Computed values

## Cs2BaTe2 [Ibam]
rMS-RPBEl results
remark: doubtful: it includes the strain energy of another functional's geometry
E_form: -1.3 eV per atom

## MnTe2 [Pnnm]
DFT-r2SCAN results
remark: doubtful: it includes the strain energy of another functional's geometry
E_form: -0.2 eV per atom
lab value: MnTe2 (Pa-3): formation enthalpy -124.7 kJ/mol (powder, 298 K, EMF with liquid electrolyte)

## Fe2Au5Si [Pbam]
DFT-r2SCAN results
remark: not the ground state
E_form: 0.2 eV per atom

## Cu2ZnI4 [Fmm2]
r2SCAN-L results
remark: doubtful: it includes the strain energy of another functional's geometry
E_form: -0.5 eV per atom

## LaMnTiSn2 [I-4m2]
AM05 results
remark: doubtful: it includes the strain energy of another functional's geometry
E_form: -0.3 eV per atom

## TiPdSi [Pnma]
DFT-r2SCAN results
E_form: -0.9 eV per atom

## Hf2PtTe6 [R-3]
r2SCAN+D3(BJ) results
E_form: -0.7 eV per atom

## YbAg2 [Fd-3m]
DFT-PBEsol results
remark: doubtful: two programs disagree under PBEsol
E_form: -0.4 eV per atom

## MnTa3B4 [Pmm2]
MACE-MPA-0 (machine-learned potential) results
E_form: -0.7 eV per atom

## CaPdGa [P2_1/c]
DFT-r2SCAN results
E_form: -0.8 eV per atom

## La2YNi9 [R-3m]
DFT-PBEsol results
E_form: -0.3 eV per atom

## AgAu3Sn [C2/c]
BEEF-vdW results
E_form: -0.1 eV per atom

## UPd4Sn [F-43m]
optB88-vdW results
E_form: -0.4 eV per atom

## CIN [R3m]
PET-MAD-S 1.6+D3(BJ) (machine-learned potential) results
E_form: 0.4 eV per atom
lab value: formation enthalpy 38.3 kcal/mol, or 0.554 eV/atom (298 K, alkaline hydrolysis calorimetry)

## Cu4AgGa [Cmmm]
r2SCAN+rVV10 results
E_form: 0.0 eV per atom

## TaZn7 [Fm-3m]
DFT-HSE06 results
E_form: 0.0 eV per atom

## B10N8AsP [C222]
PET-MAD-S 1.6 (machine-learned potential) results
E_form: -0.8 eV per atom

## TiSiC2 [R3m]
MACE-MPA-0 (machine-learned potential) results
remark: doubtful: it includes the strain energy of another functional's geometry
E_form: 0.4 eV per atom

## Ti3NbMn4 [C2/m]
mBEEF results
remark: doubtful: it includes the strain energy of another functional's geometry
E_form: -0.1 eV per atom

## In2AlGa5P6Bi2 [Pm]
DFT (LDA) results
remark: doubtful: it includes the strain energy of another functional's geometry
E_form: -0.2 eV per atom

## CuSi [P63/mmc]
OFR2 results
E_form: 0.4 eV per atom

## Pb2SSe [R3m]
DFT (LDA) results
E_form: -0.5 eV per atom

## RuNiAl2 [P4/mmm]
DFT-PBEsol results
E_form: -0.7 eV per atom

## Y2Pt2In [Immm]
DFT-r2SCAN results
E_form: -1.2 eV per atom

## KNaCu2S2 [Cm], Cm order with 64% unlike pairs
DFT-PBEsol results
remark: doubtful: it relaxed to a cell whose proportions differ from the given one's by over 8%
E_form: -0.7 eV per atom

## Cd2HgSnTe4 [P1]
PET-OMat-S (machine-learned potential) results
E_form: -0.3 eV per atom

## La2V2Si3 [C2/m]
PET-OMat-S (machine-learned potential) results
E_form: -0.3 eV per atom

## Ni3CdAl2 [P4/mmm]
PET-OMat-S (machine-learned potential) results
E_form: -0.4 eV per atom

## AuPS2 [Pm]
RPA@r2SCAN results
E_form: -0.2 eV per atom

## Sr2NiAu [P63/mmc]
MACE-MPA-0 (machine-learned potential) results
E_form: -0.4 eV per atom

## Li9NTe3 [Pm-3m]
DFT-r2SCAN results
E_form: -1.0 eV per atom

## Pb3In2Zn2P4 [P-3m1]
DFT-PBEsol results
E_form: -0.1 eV per atom